Calculated properties

[r2SCANh] Ba₄ZrTiSn₂O₁₂ (space group I4/mmm), under biaxial strain of +2% in the (100) plane: calculated band gap = 3.26 eV
[rev-vdW-DF2] α-SnSe (space group Pnma), +1.5% uniaxial strain along [010]: average electron effective mass = 0.15 m_0
[PBE] HfZr₂Ni₃ (space group Amm2): unit-cell edge length a = 12.21 Å, lattice parameter b = 3.281 Å, c-axis lattice parameter = 9.947 Å, calculated density = 8.951 g/cm^3, ⟨dNN⟩ = 2.648 Å, minimum first-shell coordination distance d_min of Zr = 2.666 Å
[rSCAN] NaTl (space group Cmmm) (remark: doubtful: it includes the strain energy of another functional's geometry): total-energy difference E − E(ordered Fd-3m) = 33.23 meV per atom
[r2SCAN+D3(BJ)-ATM] copper aluminum ditelluride (space group Amm2): calculated band gap = 0.00 eV; vs observed: CuAlTe2 (I-42d): band gap 2.06 eV
[HSEsol] Ga₂NI (space group P3m1): calculated band gap = 0.00 eV
[PBE+D3(BJ)] BiAsSeTe₂ (space group R3m) (remark: without LO-TO splitting): highest phonon wavenumber at q = 0 (without LO–TO splitting) = 191 cm-1
[LDA] B₃N₂P (space group C2/m): formation energy from the elements = -0.82 eV/atom
[PBEsol] Mg₅Cd₃S₈ (space group P222), +1% uniaxial deformation along [100]: unit-cell edge length a = 5.751 Å, lattice parameter b = 5.702 Å, c-axis lattice parameter = 11.40 Å, calculated density = 3.177 g/cm^3, ⟨dNN⟩ = 2.461 Å, minimum first-shell coordination distance d_min of S = 2.445 Å
[PBE] Cd6GaBi (space group R-3m): atomic volume = 24.6 Å³/atom
[r2SCAN+D3(BJ)] SeS2 (space group C2) (remark: doubtful): hole conductivity effective mass (directional harmonic mean) = 0.730 m_0
[rigid-ion Morse (force field)] cassiterite (tin dioxide) (remark: without LO-TO splitting): highest phonon wavenumber at q = 0 (without LO–TO splitting) = 857 cm-1; vs observed: highest zone-centre phonon 773 cm⁻¹ (rutile (cassiterite), Raman)
[PBE] zinc metagermanate (space group Cm), in the unit cell of ZnSnO₃: ⟨dNN⟩ = 1.897 Å, mean radius of the first coordination shell around the germanium site = 2.009 Å
[SevenNet-l3i5 (machine-learned potential)] CuAu-ordered InGaP₂: bulk modulus B = 63 GPa
[PBE] MgCdZn₂O₄ (space group Amm2) (remark: without LO-TO splitting): highest phonon wavenumber at q = 0 (without LO–TO splitting) = 554 cm-1
[PBEsol] Ni₂AuSn (space group Cmcm): maximum first-shell bond length around nickel = 2.804 Å
[SevenNet-0 (machine-learned potential)] VMnO₄ (space group Cmmm): GH = 57.63 GPa, modulus of elasticity (Hill average) = 153.3 GPa
[PBEsol] Y2Mg3Cd5 (space group Amm2): formation energy from the elements = -0.10 eV/atom
[rSCAN] WPCl (space group P-6m2): calculated band gap = 0.00 eV
[PBEsol] TaNbO₅ (space group Pm), under biaxial strain of +2.4% in the (001) plane: unit-cell edge length a = 3.931 Å, lattice parameter b = 3.945 Å, c-axis lattice parameter = 6.708 Å, calculated density = 5.907 g/cm^3, ⟨dNN⟩ = 1.949 Å, minimum first-shell coordination distance d_min of Ta = 1.925 Å
[PBEsol] In₂Cu (space group P4/mmm), at p = 20 GPa: atomic volume = 17.2 Å³/atom
[PBEsol] γ′-tetracobalt nitride: magnetization M = 1.24 Bohr magnetons per atom
[MACE-MPA-0 (machine-learned potential)] BaGeF6 (space group R-3m), +2.4% biaxial strain in the (0001) plane, other dimensions held (remark: without LO-TO splitting): highest phonon wavenumber at q = 0 (without LO–TO splitting) = 569 cm-1
[PBEsol] ScSi₂NbO₈ (space group I-4m2), under biaxial strain of +3.6% in the (001) plane (remark: doubtful): average electron effective mass = 2.26 m_0